Calculated properties

PET-OMat-S (machine-learned potential) predicts that PtCo2Si6 [Immm, No. 71] has a bulk modulus B of 167 GPa.
PET-MAD-S 1.6 (machine-learned potential) gives Al3AsSb2 [Imm2] a bulk modulus B of 55 GPa.
As measured, ScN (Fm-3m) has a bulk modulus of 221 GPa (powder, synchrotron XRD in a diamond anvil cell to 53.9 GPa). DFT (PBE) gives rock-salt ScN [Fm-3m] a bulk modulus B of 199 GPa.
Experimentally, unstrained AlSb (F-43m) has a bulk modulus of 59 GPa (polycrystal, 298 K). DFT (PBEsol) predicts that wurtzite AlSb (with the lattice vectors of GaSb) has a bulk modulus B of 58 GPa.
Measurements on InSb (F-43m) find a bulk modulus of 48.31 GPa. PET-MAD-S 1.6 (machine-learned potential) predicts that NaCl-type InSb has a bulk modulus B of 51 GPa.
In the lab, ScSb (Fm-3m) shows a bulk modulus of 58 GPa (powder, synchrotron X-ray diffraction under pressure). DFT (r2SCAN) gives rock-salt ScSb [Fm-3m] a bulk modulus B of 71 GPa.
SevenNet-l3i5 (machine-learned potential) gives Mn3NiN [P-4m2, No. 115] (remark: doubtful) a bulk modulus B of 141 GPa.
MACE-MPA-0+D3(BJ) (machine-learned potential) predicts that PbTi2SnO6 [P4/mmm, No. 123] has a bulk modulus B of 193 GPa.
MACE-MPA-0 (machine-learned potential) gives NbMoIr3Co3 [Pm] a bulk modulus B of 283 GPa.
SevenNet-l3i5 (machine-learned potential) predicts that cubic BaMoO3 has a bulk modulus B of 147 GPa.
SevenNet-0 (machine-learned potential) predicts that Mo5RuAl2 [P-4m2, No. 115] has a bulk modulus B of 241 GPa.
rSCAN gives half-Heusler HfPtGe [F-43m, No. 216] a bulk modulus B of 166 GPa.
SevenNet-0 (machine-learned potential) predicts that RuNiAgAl [F-43m, No. 216] has a bulk modulus B of 138 GPa.
MACE-MPA-0 (machine-learned potential) gives TiNbMo2N4 [Cm] a bulk modulus B of 286 GPa.
MACE-MPA-0 (machine-learned potential) predicts that CsPbSnBr5 [Fmmm, No. 69] has a bulk modulus B of 10 GPa.
SevenNet-0 (machine-learned potential) gives HfTiN2 [P-6m2, No. 187] a bulk modulus B of 279 GPa.